Crystal  Space group  System  Theory  Computed band gap [eV]  observed
TaNbN₂  Pc, no. 7  -  GW (G0W0 from PBE)  0.66  -
wurtzite CdS  P63mc  (10-10) surface, 10.9 Å film  GGA-PBE  1.45  bulk CdS (P63mc): band gap = 2.42 eV